First-principles data

Formula; Symmetry; System; Functional; Remark; ΔH_f [eV per atom]; experimental value
HfTeSe4; P2/m; sheet, 1 layer; r2SCAN+D3(BJ); -; -0.67; -
LaY3Hf3ZrO14; R-3m; -; r2SCAN meta-GGA; -; -3.92; -
L12 YbAl3; -; -; MS-B86bl; doubtful: it includes the strain energy of another functional's geometry; -0.16; formation enthalpy = -130 kJ/mol (powder, direct calorimetry)
Ba2BiI; R-3m; -; HSE06 hybrid DFT; doubtful: it includes the strain energy of another functional's geometry; -1.56; -
AuGaS2; R-3m; -; DFT (PBEsol); -; -0.42; -
Pt4S3Se3Te2; Cm; isolated sheet, layer count 1; PET-OMAD-S (machine-learned potential); doubtful: it includes the strain energy of another functional's geometry; -0.34; -
Ti4Mo2CoNi; I4/mmm; -; HSE06 hybrid DFT; doubtful: it includes the strain energy of another functional's geometry; -0.15; -
Pd8SbSe2; C2/m; -; r2SCAN+SOC; doubtful: it includes the strain energy of another functional's geometry; -0.26; -